Computed values

Calculations on Mg2Cd2Zn2SeS5 (P1) with SevenNet-l3i5 (machine-learned potential) yield a volume of 23.6 Å³/atom.

Calculations on CuC2NH2Br (No. 2) (-1.2% biaxial strain in the (010) plane) with rev-vdW-DF2 yield a volume of 13.6 Å³/atom. In experiments on unstrained CuC2NH2Br (P-1), the volume is 13.89 Å³/atom (120 K, diffraction).